Simulation summary

| Formula | Space group | System | Method | Result | experiment |
|---|---|---|---|---|---|
| Ti₅AlSiC₃ | R3m, No. 160 | constrained to the Hf₅AlSiC₃ lattice | DFT (PBEsol) | mean density of states in a window of roughly ±0.2 eV centred on EF 0.398 states/eV per atom | - |
| α′-CoFe | - | - | WC | mean density of states in a window of roughly ±0.2 eV centred on EF 0.760 states/eV per atom; mean magnitude of the group velocity on the Fermi surface 3.743 10⁵ m/s; spin polarization near the Fermi level -58.81 %; largest local magnetic moment (spin contribution) 2.724 Bohr magnetons | ordered moment = 2.9 μB (for Fe) |
| Fe5Co4Pd | P4/mmm | - | r2SCAN meta-GGA | mean density of states in a window of roughly ±0.2 eV centred on EF 0.391 states/eV per atom; spin polarization near the Fermi level -36.10 %; largest local magnetic moment (spin contribution) 3.189 Bohr magnetons | - |
| HfTaCrN₃ | Imm2, No. 44 | - | DFT (PBEsol) | mean density of states in a window of roughly ±0.2 eV centred on EF 0.397 states/eV per atom; spin polarization near the Fermi level -4.49 %; largest local magnetic moment (spin contribution) 2.079 Bohr magnetons | - |
| TiWRh₃Co₃ | P4̄m2, No. 115 | - | r2SCAN meta-GGA | mean density of states in a window of roughly ±0.2 eV centred on EF 0.631 states/eV per atom | - |
| FeSi | P6/mmm, No. 191 | - | revPBE | mean density of states in a window of roughly ±0.2 eV centred on EF 0.692 states/eV per atom; spin polarization near the Fermi level -61.26 %; largest local magnetic moment (spin contribution) 1.261 Bohr magnetons | - |
| rocksalt TbAs | - | under uniaxial strain of +1% in the [110] direction | DFT (PBEsol) | mean density of states in a window of roughly ±0.2 eV centred on EF 3.026 states/eV per atom; mean magnitude of the group velocity on the Fermi surface 0.478 10⁵ m/s; spin polarization near the Fermi level -95.64 %; largest local magnetic moment (spin contribution) 5.799 Bohr magnetons; strain energy 0.668 meV/atom; longitudinal stress in uniaxial tension (+) or compression (−) 1.028 GPa | unstrained TbAs (Fm-3m): ordered moment = 7.7 μB (for Tb, at a low temperature, by neutron diffraction) |
| SiGe₅C₂ | P3m1, No. 156 | - | DFT-LDA | mean density of states in a window of roughly ±0.2 eV centred on EF 0.285 states/eV per atom | - |